Simulation summary

With PBEsol, we obtain for hexagonal WO3 (P6/mmm) (remark: doubtful: it includes the strain energy of another functional's geometry) a formation enthalpy of -2.2 eV per atom. In the lab, WO3 (monoclinic, P21/c) shows a formation enthalpy of -842.7 kJ/mol (298 K).

With PBEsol, we obtain for Sc3YIn2Ga3N9 (P31m) (-1% uniaxial strain along [1-100]) (remark: doubtful) a conduction-band effective mass of 0.55 m0.

Calculations on Sc$_{5}$In$_{3}$N$_{8}$ (P3m1) (using the In$_{3}$Ga$_{5}$N$_{8}$ cell parameters) with LDA yield a calculated min. direct gap of 1.415 eV.

Calculations on HfTe$_{2}$ (hafnium ditelluride) (P-3m1) with PBE+D3(BJ) (remark: doubtful) yield a mean atomic volume of 29 A^3/atom.

Calculations on fcc calcium with r2SCAN yield a DOS within ~0.2 eV of E$_{F}$ of 1.197 states/eV per atom, a Fermi velocity averaged over the Fermi surface of 4.620 10⁵ m/s, a VRH shear modulus G of 9.04 GPa, a VRH Young's modulus of 23.27 GPa, a c$_{11}$ of 22.85 GPa and a c$_{12}$ of 15.89 GPa. In the lab, it shows a shear modulus of 7.36 GPa (fcc, 298 K, annealed), a Young's modulus of 19.61 GPa (298 K), a C11 of 22.8 GPa (single crystal) and a C12 of 16 GPa (single crystal).

With PBEsol, we obtain for PtSeTe (P3m1) (under uniaxial strain of +2.4% in the [11-20] direction) a calculated energy gap of 0.0 eV.

With PET-MAD-S 1.6 (machine-learned potential), we obtain for Ca3La3Sn2 (Pmmm) (-1.5% biaxial strain in the (001) plane) a mean atomic volume of 31 A^3/atom.

With SevenNet-l3i5 (machine-learned potential), we obtain for hcp ruthenium metal a mean atomic volume of 14 A^3/atom. Experiment gives it a volume of 13.55 Å³/atom (diffraction).

Calculations on In$_{4}$NP$_{2}$As (R3m) with PBEsol (remark: doubtful: it includes the strain energy of another functional's geometry) yield a formation enthalpy of 0.0 eV per atom.

With CHGNet 0.3.0 (machine-learned potential), we obtain for TaNbSiGe (Pmm2) (at a pressure of 10 GPa) (remark: doubtful: it relaxed to a cell whose proportions differ from the given one's by over 8%) a mean atomic volume of 16 A^3/atom.

With PBEsol, we obtain for Al$_{4}$Sb$_{3}$As (P-43m) a c$_{44}$ of 39.31 GPa.

Calculations on K<sub>3</sub>RbSeTe<sub>4</sub> (Imm2) with SCAN (remark: doubtful: it includes the strain energy of another functional's geometry) yield a relative energy E$_{rel}$ (reference: R3m ordering) of -0.399 meV atom⁻¹.